First-principles data

GGA-PBEsol run on tolbachite (CuCl2) [C2/m] finished: volume = 22 Å³/atom [measured: volume = 21.92 Å³/atom (diffraction)]
vdW-DF2 run on H3PO4 [P2_1/c] finished: volume = 11 Å³/atom [measured: volume = 9.12 Å³/atom (295 K, diffraction)]
GGA-PBEsol run on wolframite-type InNbO4 finished: volume = 12 Å³/atom [measured: volume = 11.96 Å³/atom (diffraction)]
BLYP run on V6O13 [C2/m] finished: volume = 12 Å³/atom [measured: volume = 11.49 Å³/atom (diffraction)]
r2SCAN+D4 run on NaH3Se2O6 [P2_1/c] finished: volume = 12 Å³/atom
GGA-PBE run on alpha-quartz GeO2 [P3121] finished: volume = 14 Å³/atom [measured: volume = 13.54 Å³/atom (298 K, diffraction)]
LDA run on rock-salt NaCl [Fm-3m] finished: volume = 20 Å³/atom [measured: volume = 21.99 Å³/atom (293 K, diffraction)]
HSE06+D3 run on α-GaAsO4 finished: volume = 14 Å³/atom [measured: volume = 13.61 Å³/atom (173 K, diffraction)]
rVV10 run on Ba2SmInTe5 [Cmc2_1] finished: volume = 38 Å³/atom [measured: volume = 35.76 Å³/atom (153 K, diffraction)]
r²SCAN run on FeSi-type PdGa finished: volume = 15 Å³/atom [measured: volume = 14.68 Å³/atom (295 K, diffraction)]
revPBE run on IrSn2 [Fm-3m] finished: volume = 23 Å³/atom [measured: volume = 21.22 Å³/atom (diffraction)]
PBE+D3 run on LaIn3 [Pm-3m] finished: volume = 26 Å³/atom
AM05 run on chalcopyrite CdGeAs2 finished: volume = 25 Å³/atom
RPBE run on AlB2-type CrB2 finished: volume = 8 Å³/atom [measured: volume = 7.82 Å³/atom (diffraction)]
BEEF-vdW run on TlAgTe2 [I-4m2] finished: volume = 32 Å³/atom [measured: volume = 29.23 Å³/atom (diffraction)]
r²SCAN run on Cu12Sb4S13 [I-43m] finished: volume = 19 Å³/atom [measured: volume = 19.00 Å³/atom (295 K, diffraction)]
revTPSS run on CsCl-type HoRh finished: volume = 19 Å³/atom [measured: volume = 19.44 Å³/atom (diffraction)]
r2SCAN+D4 run on B1 HoN finished: volume = 14 Å³/atom [measured: volume = 14.47 Å³/atom (diffraction)]
PBE0 run on Na7Co2O6 [C2/c] finished: volume = 14 Å³/atom [measured: volume = 14.47 Å³/atom (diffraction)]
PBE0 run on LaCu2 [P6/mmm] finished: volume = 21 Å³/atom [measured: volume = 20.81 Å³/atom (diffraction)]
r2SCANh run on C14 TiMn2 finished: volume = 16 Å³/atom [measured: volume = 13.27 Å³/atom (diffraction)]
vdW-DF-cx run on A15 Nb3Pb finished: volume = 19 Å³/atom [measured: volume = 18.30 Å³/atom (diffraction)]
B3LYP run on Sr2YTaO6 [P21/c] finished: volume = 14 Å³/atom [measured: volume = 14.04 Å³/atom (293 K, diffraction)]
HSE06 run on Cs2AgBiBr6 double perovskite finished: volume = 37 Å³/atom